DFT results

crystal & symmetry & experiment & functional & result \\
\hline
BiCuS2 & Pnma & band gap = 1.65 eV & hybrid DFT (HSE06) & calculated minimum vertical gap between the valence and conduction bands 1.48 eV \\
niobium triiodide & C2/m & - & r2SCAN+rVV10 & calculated minimum vertical gap between the valence and conduction bands 0.27 eV \\
calcium ferrite & Pnma & band gap = 1.9 eV (p-type) & DFT (r2SCAN) & calculated minimum vertical gap between the valence and conduction bands 1.05 eV \\
Lu2SnBr8 & C2/m & - & hybrid DFT (HSE06) & calculated minimum vertical gap between the valence and conduction bands 3.48 eV \\
K2TiO3 & Cmc21 & K2TiO3 (orthorhombic, Cmcm): density = 3.1 g/cm³ (298 K) & r2SCANh & calculated minimum vertical gap between the valence and conduction bands 5.29 eV; ρ 2.54 g/cm³ \\
Bi$_{2}$Ge$_{2}$TeSe$_{4}$ & P-3m1 & - & HSE06+D3 & calculated minimum vertical gap between the valence and conduction bands 0.91 eV; ρ 7.32 g/cm³ \\
Hf$_{2}$BiCsO$_{6}$ & Pmc2$_{1}$ & - & hybrid DFT (HSE06) & calculated minimum vertical gap between the valence and conduction bands 5.63 eV \\
Sr$_{5}$As$_{3}$H & P6$_{3}$/mcm & - & hybrid DFT (HSE06) & calculated minimum vertical gap between the valence and conduction bands 1.31 eV \\
RhPS & Pca2$_{1}$ & - & hybrid DFT (HSE06) & calculated minimum vertical gap between the valence and conduction bands 2.54 eV \\
VO2(M1) & P21/c & - & r2SCAN+U & calculated minimum vertical gap between the valence and conduction bands 1.09 eV \\
BiMgK & P4/nmm & band gap = 0.02 eV (single crystal, 5.2 K, scanning tunnelling spectroscopy) & hybrid DFT (HSE06) & calculated minimum vertical gap between the valence and conduction bands 0.98 eV \\
Sn$_{5}$N$_{2}$Se$_{10}$ & I-4 & - & hybrid DFT (HSE06) & calculated minimum vertical gap between the valence and conduction bands 2.63 eV \\
half-Heusler BiMgLi & F-43m & band gap = 0.4 eV (antifluorite type) & HSEsol & calculated minimum vertical gap between the valence and conduction bands 1.13 eV; ρ 5.25 g/cm³; ΔE vs. competing phases -66 meV per atom \\
CrRbCl$_{3}$ & C2/c & - & DFT (PBE) & calculated minimum vertical gap between the valence and conduction bands 0.83 eV \\
W$_{2}$Sr$_{3}$O$_{9}$ & R-3m & - & hybrid DFT (HSE06) & calculated minimum vertical gap between the valence and conduction bands 4.04 eV \\
beryllium telluride & P4$_{2}$/mnm & BeTe (zinc blende, F-43m): smallest direct gap = 4.1 eV (300 K, optical reflection) & hybrid DFT (HSE06) & calculated minimum vertical gap between the valence and conduction bands 2.94 eV \\
SiHCl$_{3}$ & Pnma & - & r2SCAN+rVV10 & calculated minimum vertical gap between the valence and conduction bands 6.61 eV \\
HfAl$_{2}$Sr$_{2}$BaO$_{8}$ & P-3 & - & hybrid DFT (HSE06) & calculated minimum vertical gap between the valence and conduction bands 5.46 eV; ρ 5.64 g/cm³; ΔE vs. competing phases 48 meV per atom \\
Ag$_{3}$TlSe$_{2}$ & P-3m1 & - & hybrid DFT (HSE06) & calculated minimum vertical gap between the valence and conduction bands 2.30 eV; ρ 6.22 g/cm³; ΔE vs. competing phases 26 meV per atom \\
Sn$_{2}$OICl & Cmme & - & hybrid DFT (HSE06) & calculated minimum vertical gap between the valence and conduction bands 2.58 eV \\
MnSbF$_{8}$ & P2$_{1}$ & - & r2SCAN+U+rVV10 & calculated minimum vertical gap between the valence and conduction bands 1.62 eV \\
cesium tin trichloride & P6$_{3}$mc & CsSnCl3 (Pm-3m): optical gap = 2.83 eV (at room temperature, by diffuse reflectance, on a powder) & DFT (PBE) & calculated minimum vertical gap between the valence and conduction bands 3.58 eV \\
RuAlO$_{4}$ & I4$_{1}$md & - & hybrid DFT (HSE06) & calculated minimum vertical gap between the valence and conduction bands 1.48 eV; ρ 5.48 g/cm³ \\
Au$_{2}$PbO$_{2}$ & C2/c & - & DFT (r2SCAN) & calculated minimum vertical gap between the valence and conduction bands 1.23 eV \\